DFT results

[DFT (r2SCAN)] tetragonal In3AgAs2S2 (No. 115) (remark: without LO-TO splitting): highest-frequency Γ mode without LO–TO splitting = 288 1/cm
[DFT (PBEsol)] Mo5RuGe2 (P-4m2) (remark: without LO-TO splitting): highest-frequency Γ mode without LO–TO splitting = 285 1/cm
[MACE-MPA-0 (machine-learned potential)] trigonal intermetallic Ag2PdAl3 (No. 156) (remark: without LO-TO splitting): highest-frequency Γ mode without LO–TO splitting = 287 1/cm
[SevenNet-l3i5 (machine-learned potential)] Co4PtAl5 (P4/mmm) (remark: without LO-TO splitting): highest-frequency Γ mode without LO–TO splitting = 370 1/cm
[DFT (PBEsol)] tetragonal intermetallic Y3Rh2Au (No. 123) (remark: without LO-TO splitting): highest-frequency Γ mode without LO–TO splitting = 192 1/cm
[DFT (PBEsol)] orthorhombic ordered Hf0.75Zr0.25O2 (No. 38), (001) plane strained biaxially by +3% (remark: without LO-TO splitting): highest-frequency Γ mode without LO–TO splitting = 631 1/cm
[DFT (PBEsol)] IrCoZn6 (Pmm2) (remark: without LO-TO splitting): highest-frequency Γ mode without LO–TO splitting = 249 1/cm
[DFT (PBEsol)] YSc2S3 (P-3m1) (remark: without LO-TO splitting): highest-frequency Γ mode without LO–TO splitting = 320 1/cm
[DFT (PBEsol)] hexagonal indium lead carbide (In2PbC) (No. 194) (remark: without LO-TO splitting): highest-frequency Γ mode without LO–TO splitting = 352 1/cm
[MACE-MPA-0 (machine-learned potential)] monoclinic lead zinc telluride (Pb4ZnTe5) (No. 12) (remark: without LO-TO splitting): highest-frequency Γ mode without LO–TO splitting = 126 1/cm
[hybrid DFT (HSE06)] LaAu4Cd3 (P4/mmm) (remark: without LO-TO splitting): highest-frequency Γ mode without LO–TO splitting = 181 1/cm
[PET-OMAD-S+D3(BJ) (machine-learned potential)] rhombohedral As2S2Se (No. 160) (remark: without LO-TO splitting): highest-frequency Γ mode without LO–TO splitting = 304 1/cm
[DFT (PBEsol)] orthorhombic intermetallic TiV2Cr (No. 71) (remark: without LO-TO splitting): highest-frequency Γ mode without LO–TO splitting = 278 1/cm
[EAM (force field)] tetragonal intermetallic TaPt7 (No. 139) (remark: without LO-TO splitting): highest-frequency Γ mode without LO–TO splitting = 159 1/cm
[PET-OMat-S (machine-learned potential)] Cd2NiC10N4O8H14Cl4 (P-1) (remark: without LO-TO splitting): highest-frequency Γ mode without LO–TO splitting = 3382 1/cm
[DFT (PBEsol)] GeBi2Te4 (I-4m2) (remark: without LO-TO splitting): highest-frequency Γ mode without LO–TO splitting = 106 1/cm; vs experiment: GeBi2Te4 (R-3m): highest zone-centre phonon = 152 cm⁻¹ (single crystal, 300 K, Raman scattering)
[MACE-MPA-0 (machine-learned potential)] cubic tungsten aluminum fluoride (WAlF6) (No. 225) (remark: without LO-TO splitting): highest-frequency Γ mode without LO–TO splitting = 625 1/cm
[MACE-MPA-0 (machine-learned potential)] Pb2Cd6Se7S (Cm) (remark: without LO-TO splitting): highest-frequency Γ mode without LO–TO splitting = 209 1/cm
[MACE-MPA-0 (machine-learned potential)] Ta3Cr3C2N4 (P3m1) (remark: without LO-TO splitting): highest-frequency Γ mode without LO–TO splitting = 612 1/cm
[DFT (PBEsol)] orthorhombic intermetallic Au3Cu3Ga2 (No. 47) (remark: without LO-TO splitting): highest-frequency Γ mode without LO–TO splitting = 184 1/cm
[DFT (r2SCAN)] cubic tungsten cobalt silicide (WCoSi) (No. 216) (remark: without LO-TO splitting): highest-frequency Γ mode without LO–TO splitting = 334 1/cm
[r²SCAN+rVV10] CSe2 (P42/mnm), at 1.5 GPa (remark: without LO-TO splitting): highest-frequency Γ mode without LO–TO splitting = 1297 1/cm
[rVV10] triclinic Si2H7N3O2 (No. 2) (remark: without LO-TO splitting): highest-frequency Γ mode without LO–TO splitting = 3184 1/cm
[PET-OMat-S (machine-learned potential)] hexagonal V3ZrC2N2 (No. 187) (remark: without LO-TO splitting): highest-frequency Γ mode without LO–TO splitting = 653 1/cm